Simulation summary

r²SCAN+rVV10 gives phosphorus incorporated on the selenium sublattice (P_Se) (site 4 of 7) in ordered SnS0.25Se1.75 [Pm, No. 6] (1-in-14 replacement) (remark: doubtful: it includes the strain energy of another functional's geometry) an energy of substitution of 2.1 eV.

GGA-PBE predicts that a sheet of Al4Ta3NbTe16 has a vacuum work function of 4.7 eV.

r²SCAN predicts that α-Sn [Fd-3m] has an atomic volume of 35 Å³/atom. As measured, Sn (Fd-3m) has a volume of 34.19 Å³/atom (diffraction).

HSE gives an atomically thin sheet of ordered CrCl1.5Br1.5 (remark: doubtful) an ionization potential (IP) of 7.6 eV.

GGA-PBEsol gives a neutral vacant lithium site (Va_Li) in LiAg3 [P6_3/mmc, No. 194] (24-atom host supercell) a mean density of states in a window of roughly ±0.4 eV centred on EF of 0.279 states/eV per atom.

GGA-PBEsol predicts that Cu has an atomic volume of 11 Å³/atom. When it is measured, the volume is 11.79 Å³/atom (293 K, diffraction).

GGA-PBE predicts that ordered LaNiGa1.5Al0.5 [Cmmm, No. 65] (remark: without LO-TO splitting) has a maximum zone-center phonon frequency (no LO-TO splitting) of 324 cm^-1.

rigid-ion Morse (force field) gives Mg2Zn3O5 [R3m] a C44 of 29.89 GPa and a Poisson's ratio (Hill) of 0.385.

PBE+rVV10L gives an atomically thin sheet of PtSSe [P2_1/m, No. 11] (3L) an electron affinity χ of 4.8 eV.

GGA-PBE predicts that the (11-20) surface of NiFe [R-3m] (4.9 Å film) has a mean density of states in a window of roughly ±0.2 eV centred on EF of 1.037 states/eV per atom, a DOS spin polarization near EF of -63.84 % and a maximum local spin moment of 3.014 μ_B.

GGA-PBEsol predicts that a neutral magnesium-on-silicon antisite (Mg_Si) in ordered MgSn0.5Si0.5N2 [C2, No. 5] (32-atom host supercell) has an average outward movement of the atoms coordinating the defect site of 0.261 Å and a largest atomic shift in the host crystal of 0.318 Å.

GGA-PBEsol predicts that the (001) surface of NaCl-type YSb (15.3-Å-thick slab) has a mean distance to the closest neighbouring atom of 3.020 Å, a slab thickness d between the centres of the outermost atoms of 12.47 Å and a shortest interatomic distance of 2.966 Å.

GGA-PBEsol predicts that Sn substituting for Al in Fe3Al [Fm-3m] (25% Sn) has a mean density of states in a window of roughly ±0.4 eV centred on EF of 0.941 states/eV per atom, a DOS spin polarization near EF of -27.14 %, a net magnetic moment of the simulation cell (spin only) of 23.19 μ_B and a maximum local spin moment of 2.459 μ_B.

GGA-PBEsol predicts that ordered In0.5Al0.375Ga0.125P [P3m1, No. 156] has a reciprocal of the direction-averaged inverse hole effective mass of 0.291 mₑ and an energy relative to the composition-weighted average of InGaP2 and InAlP2 in their P3m1 forms of 0.149 meV atom⁻¹.

GGA-PBEsol predicts that TaNbVCN2 [Pm, No. 6] has an atomic volume of 11 Å³/atom.

GGA-PBEsol gives Ga4TeSeS2 [Pm] a conduction-band effective mass of 0.32 mₑ.

GGA-PBE gives a neutral vacant oxygen site (Va_O) (site 1 of 2) in SnO2 [Cmmm, No. 65] (biaxial ε∥ = -2.4% on (110), 24 atoms/cell) an average outward movement of the atoms coordinating the defect site of -0.108 Å and a largest atomic shift in the host crystal of 0.129 Å.

GGA-PBE gives a neutral vacant tin site (Va_Sn) in ordered Sn1.5Ge1.5N4 [P-6, No. 174] (28-atom host supercell) a net magnetic moment of the simulation cell (spin only) of 4.001 μ_B.

HSE gives alpha-MgH2 [P4_2/mnm, No. 136] a calculated E_gap of 4.8 eV.

AM05 predicts that N substituting for O (next to 2 Hf) in Ba2HfZrO6 [P4/mmm] (1 in 18) has a calculated largest eigenvalue gap in the neighborhood of the Fermi level of 2.232 eV and a calculated HOMO-LUMO gap of 0.144 eV.

PET-MAD-S 1.6 (machine-learned potential) predicts that the (11-20) surface of ordered Ba0.5Ca0.5Ga2P2 [P-3m1, No. 164] (5.9-Å-thick slab) has a γ_surf of 0.9 J/m^2.

GGA-PBE gives a film with its surfaces parallel to the (001) planes of Co2GaAs (around 9 Å in thickness, indices relative to the ordered structure's axes, outermost Co exchanged for Pt) (remark: doubtful) a mean density of states in a window of roughly ±0.2 eV centred on EF of 0.654 states/eV per atom.

LDA predicts that the (110) surface of FeCu3 [P4/mmm, No. 123] (7.2-Å-thick slab) (remark: doubtful: it includes the strain energy of another functional's geometry) has a γ_surf of 2.5 J/m^2.

GGA-PBEsol gives the (010) surface of ZrS2 [P21/c] (6.3 Å film) a γ_surf of 1.1 J/m^2.

PBE0 predicts that MgCd2PAs [P3m1, No. 156] has a calculated largest eigenvalue gap in the neighborhood of the Fermi level of 1.605 eV and a calculated HOMO-LUMO gap of 1.605 eV.

SevenNet-0 (machine-learned potential) predicts that the (0001) surface of Fe3Sn [P6_3/mmc, No. 194] (6.4-Å-thick slab) has a γ_surf of 1.4 J/m^2.

r²SCAN predicts that HfVO4 [P2_1/c, No. 14] (remark: doubtful: it includes the strain energy of another functional's geometry) has a ΔEf of -3.1 eV per atom.

GGA-PBE gives a neutral O interstitial in WC-type NbN [P-6m2] (36-atom cell) a largest atomic shift in the host crystal of 0.150 Å.

GGA-PBE gives a neutral selenium-on-mercury antisite (Se_Hg) in Cd2HgS2Se [P3m1, No. 156] (biaxial ε∥ = +1.6%, (0001) plane in the ordered lattice's basis, cell size 24 atoms) an average outward movement of the atoms coordinating the defect site of 0.080 Å and a largest atomic shift in the host crystal of 0.146 Å.

GGA-PBE predicts that the (010) surface of Al2B2N3P [Cm, No. 8] (4.0-Å-thick slab) has an electron affinity χ of 4.4 eV.

HSE06@PBE gives the (11-20) surface of ordered Mg0.5Zn0.5Se [R3m, No. 160] (6.1-Å-thick slab) a calculated minimum direct energy gap of 3.234 eV.

GGA-PBEsol predicts that NbTaTi2O8 [C2/m] has a maximum local spin moment of 0.280 μ_B.